At the r²SCAN level, nitratine (NaNO3) (space group R-3c, rhombohedral) shows a volume of 12 Å³/atom. In the lab, it shows a volume of 12.48 Å³/atom (293 K, diffraction).
At the SOGGA level, Sc3GaC (space group P63/mmc, hexagonal) shows a volume of 17 Å³/atom.